formula & space group & theory & result & experiment \\
\hline
CdIn$_{2}$Te$_{4}$ & R$\bar{3}$m, rhombohedral & r2SCAN+rVV10 & mass per unit volume 5.80 g/cm^3; cohesive energy (E$_{coh}$) 2.79 eV atom⁻¹ & CdIn2Te4 (defect chalcopyrite, I-4): density 5.9 g/cm³ \\
K4CdBi2 & R-3m & r2SCAN+rVV10 & formation enthalpy -0.46 eV atom⁻¹ & - \\
BiInO3 & Pnma & r2SCAN+rVV10 & mass per unit volume 9.08 g/cm^3; formation energy with respect to competing phases 23 meV per atom; cohesive energy (E$_{coh}$) 4.35 eV atom⁻¹ & - \\
BaCoO3 & Pm-3m & DFT (r2SCAN) & atomic volume 12.0 Å³ per atom & BaCoO3 (P-6m2): volume 13.11 Å³/atom (diffraction) \\
zircon-type TaBO$_{4}$ & - & DFT (PBEsol) & net magnetic moment μ 0.00 μB per atom & - \\
TlCr$_{2}$O$_{4}$ & Fd$\bar{3}$m, cubic & r2SCAN+U & mass per unit volume 7.20 g/cm^3; formation energy with respect to competing phases 139 meV per atom; Fermi-level density of states 0.13 per eV per atom & - \\
tetragonal CaSnN2 & I41/amd & hybrid DFT (HSE06) & calculated minimum direct band gap 2.20 eV & CaSnN2 (R-3m): band gap 2.3 eV (UV-vis diffuse reflectance) \\
Na(NH$_{3}$)BH$_{4}$ & Cc, monoclinic & DFT (r2SCAN) & net magnetic moment μ 0.00 μB per atom & - \\